Q: What does r2SCAN give for SrY5ZnS5 [P4/nmm]?
A: The density is 4.62 g/cm³, the energy above competing phases is 42 meV/atom, the cohesive energy is 5.18 eV/atom and the states at Fermi level is 0.32 per eV per atom.

Task: estimate the r2SCAN result for the (101) facet of AlIn14Sb3As12 [I-4].
Answer: surface energy 0.70 J/m2

Q: What does r²SCAN+rVV10 give for the (110) facet of GaRbTe2 [I4/mcm] (remark: may be polar)?
A: The surface energy is 0.80 J/m2.

Task: estimate the r2SCAN result for BaGeO3 [P21/c].
Answer: shear modulus 25 GPa and Young's modulus 66 GPa

Task: estimate the HSE06 result for B2CS [I-42d].
Answer: calculated band gap 2.21 eV

Task: estimate the HSEsol result for GaAuO2 [R-3m].
Answer: calculated band gap 1.09 eV

Q: What does r2SCAN give for SnZn2SiP4 [I-4]?
A: The electronic permittivity by r2SCAN is 9.99.

Q: What does r2SCAN give for Ir5FeLa4 [Pbam]?
A: The net magnetic moment is 0.00 μB/atom.

Task: estimate the r2SCAN result for the (001) facet of Au4Pt12Pd4Nb7 [C2/m].
Answer: surface energy 1.11 J/m2

In experiments on Nb3B4 (Immm), the work function is 3.89 eV (298 K).
Task: estimate the r2SCAN result for the (017) surface of Nb3B4 [Immm].
Answer: work function 4.06 eV

Q: What does the study of a defect (r²SCAN+rVV10, against HSE06's band edges) give for Pb on Bi's site in Bi2MgS4 [C2/m]?
A: The defect's formation energy in mid-gap, under the growth that favours it is 0.25 eV.

Task: estimate the DD-RSH-CAM result for SrCa3N2F2 [P-4m2].
Answer: calculated band gap by DD-RSH-CAM 2.85 eV

Q: What does r²SCAN+rVV10 give for PtPd3As8 [R-3]?
A: The bulk modulus is 135 GPa.

Task: estimate the r²SCAN+rVV10 result for TiBeK2O4 [I-4].
Answer: net magnetic moment 0.00 μB/atom

Task: estimate the r2SCAN result for ordered Cu3Ga0.75Al0.25 [Im-3m].
Answer: calculated band gap 0.00 eV

Task: estimate the r²SCAN+U result for Mg6Bi2O9 [P-1].
Answer: density 5.96 g/cm³

Task: estimate the r2SCAN result for Cu2W4O13 [P1].
Answer: formation energy -1.99 eV/atom

Q: What does r²SCAN+rVV10 give for Ca2BiI [Fd-3m]?
A: The density is 4.91 g/cm³, the energy above competing phases is 26 meV/atom and the cohesive energy is 3.46 eV/atom.

Task: estimate the r²SCAN+rVV10 result for ordered Cs0.5Rb0.5Se [P-62m].
Answer: net magnetic moment 0.00 μB/atom

In the lab, Ag2Te (P21/c) shows a formation enthalpy of -37.3 kJ/mol.
Task: estimate the r²SCAN+rVV10 result for Ag2Te [I4_132].
Answer: formation energy -0.05 eV/atom

Task: estimate the the study of adsorption in the RPA (on RPBE's orbitals and r²SCAN's structures) result for the (001) facet of Al2Os2Hf [I4/mmm] (sites: 1).
Answer: adsorption energy of H in the RPA -0.42 eV

Task: estimate the HSE06 result for Cs4In3AlTe8 [Cc].
Answer: calculated least direct gap 2.30 eV and calculated band gap with spin-orbit coupling 2.10 eV

When BAs (F-43m) is measured, the volume is 13.63 Å³/atom (diffraction).
Q: What does r2SCAN give for wurtzite BAs?
A: The volume is 13.7 Å³/atom.

Q: What does r2SCAN give for the (310) surface of Sc5Pt2In4 [Pbam]?
A: The surface energy is 1.31 J/m2.

Task: estimate the r2SCAN result for CoGe [Pnma].
Answer: formation energy -0.11 eV/atom

Task: estimate the r2SCAN result for ZnNi2Y3N [Fd-3m].
Answer: formation energy -0.76 eV/atom

Task: estimate the HSE06 result for GeTe [Pca2_1].
Answer: calculated least direct gap 0.68 eV

Task: estimate the HSE06 result for V2CrAlO6 [R3].
Answer: net magnetic moment 0.00 μB/atom

Q: What does r2SCAN give for W10Ge10Si9 [I4/mmm]?
A: The density is 10.78 g/cm³, the cohesive energy is 5.59 eV/atom and the states at Fermi level is 0.17 per eV per atom.

Task: estimate the r2SCAN result for the (011) facet of Gd2B5 [P2_1/c].
Answer: surface energy 1.86 J/m2

Q: What does r2SCAN give for Cu15Al15TeS29 [Pm] (no spin)?
A: The volume is 18.6 Å³/atom.

Q: What does r2SCAN give for OsRe6CN2 [P-6m2]?
A: The volume is 11.7 Å³/atom.